DFT results

| crystal | space group | system | theory | remark | result | measured |
|---|---|---|---|---|---|---|
| CrRh4CuGa2 | P4/mmm | - | PET-OMat-S (machine-learned potential) | - | average volume per atom 13.6 Å^3/atom | - |
| AuKCs3I2Cl | Pm | - | r2SCAN | - | ΔEf -1.55 eV per atom | - |
| NiAs-type TiS | - | - | PBEsol | doubtful: the average over energy may be far from the value at the Fermi level itself, and can even change the other way | mean density of states in a window of roughly ±0.2 eV centred on EF 0.560 states/eV per atom | - |
| AlGa5N4Sb2 | P3m1 | - | HISS | - | average volume per atom 16.2 Å^3/atom | - |
| GeSbSe3 | R3m | - | r2SCAN+rVV10 | - | mean density of states in a window of roughly ±0.2 eV centred on EF 0.516 states/eV per atom; VRH shear modulus G 10.02 GPa; Hill-averaged Young's modulus 27.50 GPa; elastic stiffness c11 73.79 GPa; elastic stiffness c12 47.53 GPa; elastic stiffness c13 18.99 GPa | - |
| tungsten aluminum oxide (WAlO4) | Cmmm | (001) in-plane biaxial strain of +2%, no out-of-plane cell relaxation | HSE06 | without LO-TO splitting | highest phonon wavenumber at q = 0 (without LO–TO splitting) 847 cm-1 | - |
| YNiSb | P63/mmc | - | TPSS | - | average volume per atom 20.8 Å^3/atom | YNiSb (F-43m): volume = 20.96 Å³/atom (diffraction) |
| Na2SiGeH6 | Pm | - | r2SCAN | - | lowest optical-branch frequency at the BZ center (negative for an imaginary mode) 62.21 cm-1; average electronic part of the relative permittivity 3.903; orientationally averaged refractive index in the long-wavelength limit 1.976 | - |
| Gd2AsO2 | I4/mmm | - | HSE06 | - | magnetic moment per atom 2.75 μB/atom | - |
| Pt2Mo-type Ni2V | Immm | +1.6% biaxial strain parallel to (010) | HSE12s | - | theoretical energy band gap 0.00 eV | - |
| intermetallic LiHfPtGa | F-43m | - | WC | - | average volume per atom 15.4 Å^3/atom | - |
| RbBaHgSb | F-43m | on the lattice of KBaHgSb | LDA | - | theoretical direct band gap 1.050 eV | - |